Simulation summary

* ZnIn2P2Te in Pmn21, #31: HSE06 theoretical electronic band gap 1.52 eV
* orthorhombic lanthanum iron oxide in Pnma, #62: r²SCAN atomic volume 12.1 Å^3/atom; vs expt.: volume 12.11 Å³/atom (diffraction)
* Ni7Fe22O40 in P2: r²SCAN+U maximum on-site magnetic moment 3.97 μB, magnetisation μ_0M 0.00 T, energy of the lowest non-ferromagnetic order relative to the ferromagnetic state -220 meV per magnetic atom
* Cu3Ge2Sb5 in R-3m, #166: r²SCAN+rVV10 formation enthalpy 0.04 eV per atom